Simulation summary

formula & space group & system & functional & volume per atom [Å³ per atom] & experiment \\
\hline
NaLi$_2$F$_3$ & Immm, No. 71 & at 4.5 GPa & PBEsol & 9 & - \\
TaSi$_3$C$_4$ & P3m1, No. 156 & -0.8% uniaxial strain along [11-20] & PBEsol & 11 & - \\
Pd$_2$Si & P$\bar{6}$2m, No. 189 & at 7.5 GPa & PBE & 14 & Pd2Si (P-62m) at ambient pressure: volume = 13.94 Å³/atom (diffraction) \\
zinc-blende AlAs & F-43m & - & GFN1-xTB (tight binding) & 22 & volume = 22.67 Å³/atom (diffraction) \\